Calculated properties

When anti-NiAs-type niobium nitride (at 10 GPa) is calculated with PBE, the volumetric strain is -2.923 %.

We ran rev-vdW-DF2 on Pt3TeSe5 [P3m1] (+2.4% biaxial strain in the (0001) plane, other dimensions held) and found that its density of states N(E) averaged over approximately EF ± 0.2 eV is 0.371 states/eV per atom, its strain-induced change in total energy is 16.45 meV atom⁻¹ and its half-trace of the in-plane stress tensor (compression negative) is 4.923 GPa.

We ran PET-OMat-S+D3(BJ) (machine-learned potential) on ordered In0.75Ga0.25Se0.75S0.25 [P3m1] and found that its average volume per atom is 27.2 Å³/atom.

We ran PBE on TaW [Cmmm] and found that its density of states N(E) averaged over approximately EF ± 0.2 eV is 0.766 states/eV per atom and its mean magnitude of the group velocity on the Fermi surface is 6.240 10⁵ m/s.

When perovskite MgGeO3 [Pnma] (-1.5% uniaxial strain along [001]) is calculated with PBE+D3, the electron effective mass m* is 0.36 m₀.

We ran rev-vdW-DF2 on ordered LiTa0.5Nb0.5O3 [R3] (at 7.5 GPa) (remark: doubtful) and found that its electron effective mass m* is 3.28 m₀.

We ran PBEsol on PtIrGe2 [Pmc21] and found that its distance from iridium to the furthest atom in its first coordination sphere is 3.055 Å.

We ran LDA on calcium metavanadate [C2/m] (at 3 GPa) and found that its average volume per atom is 11.3 Å³/atom.

We ran PBEsol on BaGa2H2 [P-3m1] and found that its formation energy per atom is -0.51 eV per atom.

When Ga2AlSbAs2 [Cm] (+1% biaxial strain in the (001) plane) is calculated with PBEsol, the electron effective mass m* is 0.04 m₀.

We ran LAK on cubic perovskite strontium stannate and found that its average volume per atom is 13.6 Å³/atom. Experiment gives SrSnO3 (Pnma) a volume of 13.07 Å³/atom (diffraction).

When InAlO3 [Pm-3m] is calculated with r2SCAN, the density of states N(E) averaged over approximately EF ± 0.2 eV is 0.162 states/eV per atom, the arithmetic mean of the Voigt and Reuss shear moduli is 102.5 GPa, the isotropic Young's modulus in the Voigt–Reuss–Hill (VRH) scheme is 263.7 GPa, the elastic constant C11 is 322.9 GPa, the elastic constant C12 is 147.2 GPa and the elastic constant C44 is 113.6 GPa.

When Ca5ZnO6 [P-6m2] is calculated with r2SCAN, the average volume per atom is 15.7 Å³/atom.

When InGa3Al2P6 [Pm] is calculated with PBE (remark: doubtful), the mh* (harmonic average over directions) is 0.406 m₀.

When GeHg2SnO5 [P3m1] (at 3 GPa) is calculated with PBE+D3(BJ), the average volume per atom is 13.9 Å³/atom.

We ran rSCAN on RhCo [P3m1] (+2.4% biaxial strain in the (0001) plane, other dimensions held) and found that its density of states N(E) averaged over approximately EF ± 0.2 eV is 1.104 states/eV per atom, its mean magnitude of the group velocity on the Fermi surface is 3.251 10⁵ m/s, its spin polarization near EF is -26.02 % and its maximum site-projected spin moment is 2.078 μ_B.